{"compound": "InAl5N6", "space_group": "C2/m", "method": "BLYP", "remark": "doubtful", "orientationally averaged effective hole mass (harmonic average) [mₑ]": 1.129}
{"compound": "ordered Al0.5Ga0.5N", "space_group": "P-4m2", "system": "(100)-oriented surface, film thickness 11.0 Å", "method": "PBE+D3(BJ)", "remark": "doubtful: it includes the strain energy of another functional's geometry", "surface energy σ [J m⁻²]": 2.44}
{"compound": "Ga3PAsSb", "space_group": "P3m1", "system": "(11-20) surface, 6.2 Å film", "method": "WC", "remark": "doubtful: it includes the strain energy of another functional's geometry", "surface energy σ [J m⁻²]": 0.64}
{"compound": "MgLaGa", "space_group": "P31m", "system": "Sn-for-Mg substitution, substituted fraction x = 1/9", "method": "GGA-PBEsol", "substitution energy E_sub [eV]": -0.41}
{"compound": "AlN", "space_group": "Fm-3m", "system": "Si substituting for Al, 1 in 27", "method": "DFT-LDA", "remark": "doubtful: it includes the strain energy of another functional's geometry", "substitution energy E_sub [eV]": 4.38}
{"compound": "defect chalcopyrite CdGa2Se4", "space_group": "I-4", "system": "neutral Ga vacancy (site 1 of 2), 35-atom cell", "method": "GGA-PBEsol", "mean outward relaxation of the nearest neighbours around the defect [Å]": -0.548, "maximum change in position of a host atom [Å]": 0.947}
{"compound": "LaScTe3", "space_group": "P3m1", "system": "2D slab, 1L", "method": "PBE+D3(BJ)", "m_e* [mₑ]": 1.42}
{"compound": "SrMg2As2", "space_group": "P-3m1", "system": "Li substituting for Mg, under -3% of biaxial strain in the (0001) plane (on the ordered crystal's own axes), 1 in 12", "method": "GGA-PBE", "lattice parameter a [Å]": 4.311, "length of lattice vector c [Å]": 7.572, "average nearest-neighbor distance at the 4-coordinate dopant site [Å]": 2.663, "volume change per atom [%]": -0.001}
{"compound": "ordered PdGe0.5Si0.5", "space_group": "Pmn21", "method": "GGA-PBE", "N(E) within ~0.2 eV of E_F [states/eV per atom]": 0.306}
{"compound": "ordered Al0.5In0.5N", "space_group": "R3m", "system": "(11-20)-oriented surface, film thickness 9.9 Å", "method": "GGA-PBE", "remark": "doubtful: it includes the strain energy of another functional's geometry", "surface energy σ [J m⁻²]": 1.34}
{"compound": "W2MoS5Se", "space_group": "Cm", "system": "2D slab, 1L", "method": "DFT-LDA", "remark": "doubtful", "ionisation energy [eV]": 5.77}
{"compound": "SnC", "space_group": "P3m1", "method": "HSEsol", "calculated max. energy gap near E_F [eV]": 1.739, "calculated energy gap between occupied and unoccupied states [eV]": 1.739}
{"compound": "Hf2InC MAX phase", "space_group": "P63/mmc", "system": "neutral In vacancy, 32-atom cell, from the pure elements", "method": "PET-MAD-S 1.6 (machine-learned potential)", "ΔE_f [eV]": 2.57}
{"compound": "Ge2SSe", "space_group": "Pmc21", "system": "sheet, 2 layers", "method": "HSE06@PBE", "remark": "doubtful", "ionisation energy [eV]": 4.91, "measured": "Ge2SSe (alloy, Pnma): ionisation energy 5.6 eV (XPS)"}
{"compound": "LiMgN", "space_group": "Pnma", "system": "(001)-oriented surface, film thickness 10.0 Å", "method": "HSE06@PBE", "ionisation energy [eV]": 3.65}
{"compound": "NaCu4Sb2", "space_group": "R-3m", "system": "(11-20)-oriented surface, film thickness 6.4 Å", "method": "r2SCAN meta-GGA", "N(E) within ~0.2 eV of E_F [states/eV per atom]": 0.338}